Computed values

r2SCAN gives N-site Sb (SbN) in As$_2$Ga$_4$NP (space group Pmm2) (substituted fraction x = 1/4) a ΔE$_{sub}$ of -0.19 eV. HSE06 gives the AuV(010) surface (space group P2$_1$/m) (4.1 Å thick film) a density of states within about 0.2 eV of the Fermi energy of 0.394 states/eV per atom. rVV10 predicts that Si substituting for Ge in LaIr2Ge (space group I41/amd) (25% Si) has a density of states within about 0.4 eV of the Fermi energy of 0.409 states/eV per atom. r2SCAN gives the (100) surface of Ru2CuO6 (space group P42/mnm) (4.5 Å film) an E$_{surf}$ of 1.24 J m-2. r2SCAN predicts that the BaCaP$_2$Zn(100) surface (space group Cmc2$_1$) (6.3 Å thick film) has an E$_{vac}$ − E$_{CBM}$ of 2.59 eV. PBEsol predicts that the Se$_3$Ti$_2$(11$\bar{2}$0) surface (space group R$\bar{3}$c) (12.5 Å thick film) has an E$_{surf}$ of 0.81 J m-2. PET-OMAD-S (machine-learned potential) gives the (010) surface of Ba5RhAu2 (space group Pbam) (13.4 Å film) (remark: doubtful: the cells may differ in a second way, such as a distortion that only some of them made, so their differences needn't come from the stated change) an E$_{surf}$ of 0.14 J m-2. optPBE-vdW predicts that BaAu2InBi (space group I-4m2) has a density of states within about 0.4 eV of the Fermi energy of 0.508 states/eV per atom. r2SCAN predicts that tetragonal O$_4$V$_2$Zn has a density of states within about 0.4 eV of the Fermi energy of 0.457 states/eV per atom and a maximum atom-resolved spin moment of 1.727 Bohr magnetons. Measurements on O4V2Zn (I41/amd) find an ordered moment of 0.65 μB (for V, 1.8 K, neutron powder diffraction). LDA (VWN) gives Ag$_2$Au$_2$BaMg$_6$ (space group Amm2) a density of states within about 0.4 eV of the Fermi energy of 0.512 states/eV per atom. HISS gives Ba-site Cs (CsBa) in double perovskite Ba$_2$NbO$_6$Tm (substituted fraction x = 1/8) a DOS spin polarization near E$_F$ of -100 %, a M$_{tot}$ per cell of 9 Bohr magnetons and a maximum atom-resolved spin moment of 2.161 Bohr magnetons. r2SCAN gives Al-site Ge (GeAl) in AlCNbW (space group P$\bar{3}$m1) (substituted fraction x = 1/8) a density of states within about 0.4 eV of the Fermi energy of 0.424 states/eV per atom.